{"formula": "Rb2Ag2SnSe4", "sg": "C222", "xc": "PET-MAD-S 1.6 (machine-learned potential)", "remark": "without LO-TO splitting", "top optical phonon [cm⁻¹]": 228}
{"formula": "Pt₃Pb₇", "sg": "Im3̄m", "xc": "MACE-MPA-0 (machine-learned potential)", "remark": "without LO-TO splitting", "top optical phonon [cm⁻¹]": 121}
{"formula": "MnFe4Co2Pd", "sg": "I4/mmm", "xc": "r2SCAN meta-GGA", "remark": "without LO-TO splitting", "top optical phonon [cm⁻¹]": 312}
{"formula": "C₅H₉NO₃S", "sg": "P1", "xc": "HSE06+D3(BJ)", "remark": "without LO-TO splitting", "top optical phonon [cm⁻¹]": 3557, "experiment": "highest zone-centre phonon 3390 cm⁻¹ (FTIR)"}